rutile HfO2 (P4_2/mnm), -0.8% biaxial strain in the (001) plane
functional: rSCAN
hole mass (harmonic mean over directions): 1.876 m_e

CaSrTi2O6 (Fm-3m)
functional: rigid-ion Morse (force field)
lowest optical phonon at the zone centre (negative if imaginary): -95.88 cm⁻¹

Ba2YNbO6 (Fm-3m), +0.75% biaxial strain in the (001) plane
functional: DFT (PBE)
energy relative to the unstrained cell: 1.441 meV/atom
mean in-plane stress, positive in tension: 2.149 GPa

Cu4SnSiO8 (C2/m)
functional: SevenNet-0 (machine-learned potential)
energy of formation: -1.16 eV/atom

half-Heusler ScPtSb
functional: PBE0
calculated band gap: 1.67 eV

TiTaGe2Si2 (C2)
functional: PET-OMAD-S (machine-learned potential)
energy of formation: -0.51 eV/atom

α-MoSi2 (I4/mmm)
functional: DFT (PBEsol)
bulk modulus: 220 GPa
expt.: bulk modulus 210 GPa

lead strontium titanium oxide PbSrTi2O6 (P4mm)
functional: DFT (PBEsol)
calculated smallest direct gap: 2.416 eV

Cs2SeBr6 (Fm-3m), +1% biaxial strain in the (001) plane
functional: DFT (PBEsol)
density: 4.452 g/cm³
mean distance to the nearest neighbour: 2.844 Å
shortest distance from Br to its first shell of neighbours: 2.576 Å
longest distance from Br to its first shell of neighbours: 2.578 Å
strain normal to the (001) plane: -0.938 %

t-Te
functional: DFT (PBEsol)
remark: without LO-TO splitting
top optical phonon: 126 cm-1
expt.: highest zone-centre phonon 141.2 cm⁻¹ (powder, Raman)

CdI2-type PtSe2, -4.5% biaxial strain in the (0001) plane, other dimensions held
functional: rev-vdW-DF2
lowest optical phonon at the zone centre (negative if imaginary): 171.8 cm⁻¹

hexagonal CdTe
functional: bond-order (force field)
shear modulus (Hill average): 15.79 GPa
Young's modulus (Hill average): 41.47 GPa
elastic constant C11: 59.37 GPa
elastic constant C12: 27.84 GPa
elastic constant C13: 23.80 GPa
elastic constant C33: 63.43 GPa
expt.: CdTe (F-43m): shear modulus 13.9 GPa (polycrystal); CdTe (zincblende, F-43m): Young's modulus 37 GPa

Hf3S4Se2, 2D sheet
functional: WC
remark: doubtful
ionization energy: 5.91 eV

Rh2O3(II)-type Ga2O3, -1.2% biaxial strain in the (001) plane
functional: HSE06@PBE
calculated smallest direct gap: 4.419 eV
expt.: unstrained Ga2O3 (β, C2/m): smallest direct gap 4.9 eV (ARPES)

cadmium tin oxide CdSnO2 (P4/nmm), at 3 GPa
functional: rev-vdW-DF2
lattice constant a: 4.012 Å
lattice constant c: 7.622 Å
density: 7.122 g/cm³
mean distance to the nearest neighbour: 2.233 Å
shortest distance from Sn to its first shell of neighbours: 2.280 Å
longest distance from Sn to its first shell of neighbours: 2.280 Å

magnesium zinc cadmium oxide Mg2ZnCdO4 (P-4m2), +2% uniaxial strain along [110]
functional: RPBE
mean electron mass: 0.25 m_e